cubic SRO; PBEsol; lattice parameter a: 3.907 Å; density: 6.590 g/cc; mean nearest-neighbour distance: 2.115 Å [observed: SrRuO3 (orthorhombic, Pnma): density 6.484 g/cm³]
MoSSe, freestanding sheet; r2SCAN; lattice parameter a: 3.250 Å; b-axis length: 5.625 Å; mean nearest-neighbour distance: 2.445 Å; thickness between the outermost atoms: 3.345 Å; shortest center-to-vertex distance in the Se coordination polyhedron: 2.527 Å; distance from Se to its farthest first-shell neighbor: 2.535 Å
InAlPSb [P-4m2]; PBEsol; lattice parameter a: 4.242 Å; c-axis lattice parameter: 12.02 Å; density: 4.524 g/cc; mean nearest-neighbour distance: 2.541 Å; shortest center-to-vertex distance in the Al coordination polyhedron: 2.458 Å; distance from Al to its farthest first-shell neighbor: 2.631 Å
cubic LaO2 [Fm-3m], P = 4 GPa; PBEsol; lattice parameter a: 5.621 Å; density: 6.390 g/cc; mean nearest-neighbour distance: 2.434 Å; La-site bond length averaged over the 8 nearest neighbours: 2.434 Å
hexagonal RhCoAs [P-62m], P = 4 GPa; PBEsol; lattice parameter a: 6.257 Å; c-axis lattice parameter: 3.483 Å; density: 9.987 g/cc; mean nearest-neighbour distance: 2.380 Å; shortest center-to-vertex distance in the As coordination polyhedron: 2.326 Å; distance from As to its farthest first-shell neighbor: 2.596 Å
trigonal VCuS2 [P-3m1]; PBE (remark: not the ground state); lattice parameter a: 3.508 Å; c-axis lattice parameter: 5.701 Å; density: 4.880 g/cc; mean nearest-neighbour distance: 2.464 Å
monoclinic sodium hydrogen selenate [P21/c]; r2SCAN; lattice parameter a: 5.257 Å; b-axis length: 7.904 Å; c-axis lattice parameter: 9.281 Å; density: 3.094 g/cc; mean nearest-neighbour distance: 1.555 Å; β angle of the conventional unit cell: 111.7 degrees [observed: a = 5.295, b = 7.873 Å (diffraction structure determination, on the paper's own axes)]
Be8VZn4 [I4/mmm]; PBE; lattice parameter a: 7.775 Å; c-axis lattice parameter: 4.399 Å
hexagonal molybdenum mononitride [P63/mmc], ε_biax = -0.8% in the (0001) plane; PBEsol; lattice parameter a: 2.810 Å; c-axis lattice parameter: 11.35 Å; density: 9.414 g/cc; mean nearest-neighbour distance: 2.140 Å; shortest center-to-vertex distance in the N coordination polyhedron: 2.125 Å; distance from N to its farthest first-shell neighbor: 2.185 Å [observed: unstrained MoN (phase not stated): density 9.18 g/cm³]
orthorhombic V2Mn2CaO7 [Cmc21]; PBE+U; lattice parameter a: 18.07 Å; b-axis length: 5.380 Å; c-axis lattice parameter: 5.545 Å
tetragonal ordered W0.5Mo0.5O3 [P4/mmm]; PBE; lattice parameter a: 5.412 Å; c-axis lattice parameter: 3.827 Å; density: 5.568 g/cc; mean nearest-neighbour distance: 1.910 Å; shortest center-to-vertex distance in the W coordination polyhedron: 1.913 Å; distance from W to its farthest first-shell neighbor: 1.918 Å
orthorhombic Nb4CN3 [Pmm2], P = 9 GPa; PBE; lattice parameter a: 2.956 Å; b-axis length: 5.694 Å; c-axis lattice parameter: 5.110 Å; density: 8.218 g/cc; mean nearest-neighbour distance: 2.213 Å; shortest center-to-vertex distance in the Nb coordination polyhedron: 2.207 Å
rhombohedral ordered Ge0.75Si0.25 [R-3m]; PBE; lattice parameter a: 4.014 Å; c-axis lattice parameter: 39.29 Å; density: 4.469 g/cc; mean nearest-neighbour distance: 2.436 Å; shortest center-to-vertex distance in the Ge coordination polyhedron: 2.447 Å; distance from Ge to its farthest first-shell neighbor: 2.492 Å
hexagonal MoNbN2 [P-6m2], P = 5 GPa; PBEsol; lattice parameter a: 2.880 Å; c-axis lattice parameter: 11.19 Å; density: 8.967 g/cc; mean nearest-neighbour distance: 2.165 Å; shortest center-to-vertex distance in the N coordination polyhedron: 2.148 Å; distance from N to its farthest first-shell neighbor: 2.198 Å
cubic ordered Hf0.25Zr0.75C [Pm-3m], uniaxial strain ε = -1% along [111]; r2SCAN; lattice parameter a: 4.684 Å; density: 8.083 g/cc; mean nearest-neighbour distance: 2.342 Å; shortest center-to-vertex distance in the Hf coordination polyhedron: 2.342 Å; distance from Hf to its farthest first-shell neighbor: 2.342 Å; average Poisson strain: 0.212 %
tetragonal Ni2KSe2 [I4/mmm], ε_biax = +1% in the (001) plane; PBEsol; lattice parameter a: 3.911 Å; c-axis lattice parameter: 12.62 Å; density: 5.409 g/cc; mean nearest-neighbour distance: 2.544 Å; shortest center-to-vertex distance in the Ni coordination polyhedron: 2.347 Å; distance from Ni to its farthest first-shell neighbor: 2.347 Å [observed: unstrained Ni2KSe2 (I4/mmm): a = 3.904, c = 13.443 Å (diffraction)]
orthorhombic Co4EuKP4 [Cmmm]; PBE+U; lattice parameter a: 5.252 Å; b-axis length: 12.18 Å; c-axis lattice parameter: 5.269 Å
monoclinic Al2Ga3InN6 [Pm], uniaxial strain ε = +1% along [010]; r2SCAN; lattice parameter a: 5.545 Å; b-axis length: 3.239 Å; c-axis lattice parameter: 7.874 Å; density: 5.425 g/cc; mean nearest-neighbour distance: 1.925 Å; shortest center-to-vertex distance in the Al coordination polyhedron: 1.884 Å
fcc copper; PBEsol; lattice parameter a: 3.562 Å; density: 9.337 g/cc; mean nearest-neighbour distance: 2.519 Å; shortest center-to-vertex distance in the Cu coordination polyhedron: 2.519 Å; distance from Cu to its farthest first-shell neighbor: 2.519 Å [observed: a = 3.615 Å (fcc), density 8.93 g/cm³ (wire)]
33R-silicon carbide; r2SCAN; lattice parameter a: 3.078 Å; c-axis lattice parameter: 83.07 Å; density: 3.225 g/cc; mean nearest-neighbour distance: 1.884 Å; minimum Si–neighbor distance d_min: 1.883 Å [observed: a = 3.08, c = 83.1 Å (33R); SiC (4H, P63mc): density 3.239 g/cm³ (298 K, from lattice parameters)]
rhombohedral ordered W0.5Mo0.5S2 [R3m], ε_biax = -2.4% in the (0001) plane; PBE+D3(BJ); lattice parameter a: 3.079 Å; c-axis lattice parameter: 36.53 Å; density: 6.777 g/cc; mean nearest-neighbour distance: 2.388 Å; shortest center-to-vertex distance in the S coordination polyhedron: 2.384 Å; distance from S to its farthest first-shell neighbor: 2.393 Å
RbSnBr3 [Pm-3m]; PBE; lattice parameter a: 5.865 Å; density: 3.654 g/cc; mean nearest-neighbour distance: 3.175 Å
orthorhombic NiPdGe2 [Pmn21], uniaxial strain ε = +1.2% along [010]; PBEsol; lattice parameter a: 3.495 Å; b-axis length: 5.603 Å; c-axis lattice parameter: 5.961 Å; density: 8.831 g/cc; mean nearest-neighbour distance: 2.407 Å; shortest center-to-vertex distance in the Ge coordination polyhedron: 2.402 Å
ZrTi6N7 [C2/m], +1.6% biaxial strain in the (001) plane; r2SCAN; lattice parameter a: 13.48 Å; b-axis length: 3.082 Å; c-axis lattice parameter: 7.401 Å; density: 5.570 g/cc; mean nearest-neighbour distance: 2.120 Å; shortest center-to-vertex distance in the Ti coordination polyhedron: 2.082 Å
monoclinic Ni5Pd3Si8 [Pm], ε_biax = -3% in the (010) plane; PBE; lattice parameter a: 7.676 Å; b-axis length: 3.547 Å; c-axis lattice parameter: 7.705 Å; density: 6.656 g/cc; mean nearest-neighbour distance: 2.317 Å; shortest center-to-vertex distance in the Si coordination polyhedron: 2.258 Å
hexagonal ReVSe4 [P-6m2], P = 1.5 GPa; rev-vdW-DF2; lattice parameter a: 3.298 Å; c-axis lattice parameter: 12.15 Å; density: 8.020 g/cc; mean nearest-neighbour distance: 2.499 Å; shortest center-to-vertex distance in the V coordination polyhedron: 2.472 Å; distance from V to its farthest first-shell neighbor: 2.472 Å
CuC2N2S2 [P-1], +2% biaxial strain in the (010) plane; PBE+D3(BJ); lattice parameter a: 3.891 Å; b-axis length: 5.529 Å; c-axis lattice parameter: 6.103 Å; density: 2.468 g/cc; mean nearest-neighbour distance: 1.408 Å; shortest center-to-vertex distance in the C coordination polyhedron: 1.182 Å [observed: CuC2N2S2 (triclinic chain structure, P-1): a = 3.916, b = 5.656, c = 6.068 Å (295 K, synchrotron powder XRD, on the paper's own axes); unstrained CuC2N2S2 (P-1): density 2.356 g/cm³]
tetragonal WTeO6 [P4/mmm], P = 3 GPa; PBEsol; lattice parameter a: 3.781 Å; c-axis lattice parameter: 7.547 Å; density: 6.271 g/cc; mean nearest-neighbour distance: 1.888 Å; Te-site bond length averaged over the 6 nearest neighbours: 1.890 Å
tetragonal Al2Ni8CoTa [P4/mmm]; PBE; lattice parameter a: 3.586 Å; c-axis lattice parameter: 10.79 Å
tetragonal Fe3NaF10 [I-42m]; PBE+U; lattice parameter a: 7.502 Å; c-axis lattice parameter: 10.62 Å
tetragonal ordered Sc0.6In0.2Al0.2N [I4mm], ε_biax = +3% in the (110) plane; PBEsol; lattice parameter a: 3.170 Å; c-axis lattice parameter: 22.90 Å; density: 5.009 g/cc; mean nearest-neighbour distance: 2.136 Å; shortest center-to-vertex distance in the N coordination polyhedron: 2.053 Å; distance from N to its farthest first-shell neighbor: 2.545 Å
CuPt-ordered In0.5Ga0.5Sb, ε_biax = +2% in the (0001) plane; PBEsol; lattice parameter a: 4.557 Å; c-axis lattice parameter: 21.68 Å; density: 5.468 g/cc; mean nearest-neighbour distance: 2.714 Å; shortest center-to-vertex distance in the Sb coordination polyhedron: 2.652 Å; distance from Sb to its farthest first-shell neighbor: 2.823 Å